DFT results

According to PBE, In3Ga3Al2N8 (Cm) (-1.5% biaxial strain in the (100) plane) has an a-axis lattice constant of 22.66 angstrom, a unit-cell parameter b of 3.270 angstrom, a length of lattice vector c of 5.679 angstrom, a calculated density of 5.866 g/cm³, an avg. NN distance rNN of 1.967 angstrom and a minimum first-shell coordination distance d_min of N of 1.868 angstrom.
At the mBJ level, tetragonal Sr2HfTiO6 (P4/mmm) (at 6 GPa) (remark: doubtful) shows an electron band mass of 0.90 m_e.
At the MACE-MPA-0 (machine-learned potential) level, rhombohedral GaAl3O6 (R3) (-1.5% biaxial strain in the (0001) plane) (remark: without LO-TO splitting) shows an ω_max(Γ) of 730 cm^-1.
According to rev-vdW-DF2, trigonal WMo3Se2Te6 (P3m1) (+1.5% uniaxial strain along [1-100]) has a mean lateral strain ε_lat of -0.300 %.
According to PBE, orthorhombic Pb2HfSnO6 (Pmm2) has a calculated density of 9.321 g/cm³, an avg. NN distance rNN of 2.153 angstrom, an a-axis lattice constant of 4.148 angstrom, a unit-cell parameter b of 8.244 angstrom, a length of lattice vector c of 4.207 angstrom and an average Hf-site bond length (5 nearest neighbors) of 2.068 angstrom.
According to r2SCAN, Pt3Pd5Si8 (Pm) has a minimum first-shell coordination distance d_min of Si of 2.415 angstrom and a longest Si bond length in the first coordination shell of 2.823 angstrom.
According to PBEsol, ZrMoN2 (P-3m1) (+0.5% biaxial strain in the (11-20) plane) has a calculated bandgap energy of 0.0 eV.
According to r2SCAN, trigonal MgZn2O3 (P-3m1) (at 3 GPa) has an orientationally averaged electronic relative permittivity εr,∞ of 4.102.
At the PBEsol level, Ga2AlSb3 (C2221) shows a transverse acoustic velocity vT in polycrystalline form of 2.443 km s⁻¹ and an elastic Debye temperature θD of 263.8 K.
According to PBEsol, tetragonal Pb2ZrSnO6 (I4/m) (at 16 GPa) has a volume of 13 Å^3/atom.
At the r2SCAN level, Cd2SnSiO6 (R3) (on the lattice of Mg2SnSiO6) shows an avg. NN distance rNN of 1.839 angstrom and an average Cd-site bond length (6 nearest neighbors) of 2.202 angstrom.
According to PBEsol, trigonal BaSr2Ti3O9 (P-3m1) (+2.25% biaxial strain in the (0001) plane, other dimensions held) (remark: doubtful: the result may have an error that comes from the set-up or the analysis) has an electron band mass of 0.57 m_e.
According to PBEsol, trigonal Zr2MoN3 (P-3m1) (+1% biaxial strain in the (0001) plane) has a strain along the (0001) plane normal of -1.200 %.
At the PBE level, rhombohedral SnSi5C6 (R3) (-2.25% uniaxial strain along [1-100]) shows a mean lateral strain ε_lat of 0.345 %.
At the AM05 level, a 2D form of indium monotelluride (InTe) (+0.5% uniaxial strain in its plane, at right angles to a shortest lattice vector) shows an ionization energy of 5.3 eV.
According to PBE, a sheet of ZrMoS4 (+0.5% biaxial strain in its plane) has a conduction band minimum below the vacuum level of 6.2 eV.
According to GFN1-xTB (tight binding), monoclinic GeSi2 (C2/m) (+3.6% uniaxial strain along [100], other dimensions held) has a total energy per atom referenced to zero strain of 12.50 meV atom⁻¹ and a uniaxial normal stress (compression negative) of 4.666 GPa.
According to MACE-MPA-0 (machine-learned potential), monoclinic WNi3GeSi3 (Pm) (remark: doubtful: it relaxed to a cell whose proportions differ from the given one's by over 8%) has a shear modulus (VRH average) of 72.51 GPa, a Hill-averaged Young's modulus of 189.9 GPa, a Voigt-Reuss-Hill Poisson ratio ν_VRH of 0.309, a polycrystalline P-wave velocity of 5.705 km s⁻¹, a transverse acoustic velocity vT in polycrystalline form of 2.997 km s⁻¹ and an elastic Debye temperature θD of 421.3 K.
At the PBEsol level, B2 HfPt (Pm-3m) shows a volume of 18 Å^3/atom. Experimentally, HfPt (Pm-3m) has a volume of 16.85 Å³/atom (diffraction).
At the PBEsol level, trigonal Ge5Si (P-3m1) shows an a-axis lattice constant of 3.982 angstrom, a length of lattice vector c of 19.46 angstrom, a calculated density of 4.863 g/cm³ and an avg. NN distance rNN of 2.424 angstrom.
According to SevenNet-l3i5+D3(BJ) (machine-learned potential), AlScTa2O8 (P2) has a bulk modulus of 196 GPa.
According to r2SCAN, hexagonal Hf3Cu4Ge2 (P-62m) has an a-axis lattice constant of 6.330 angstrom, a length of lattice vector c of 3.978 angstrom, a calculated density of 11.25 g/cm³ and an avg. NN distance rNN of 2.513 angstrom.
According to RPBE, hexagonal HfWN2 (P-6m2) (+3.38% shear strain between [0001] and [11-20]) has a calculated bandgap energy of 0.0 eV.
According to PBE0, M'-YTaO4 (P2/c) has a calculated bandgap energy of 6.4 eV. In the lab, it shows a band gap of 5.1 eV (powder, absorption edge and luminescence excitation).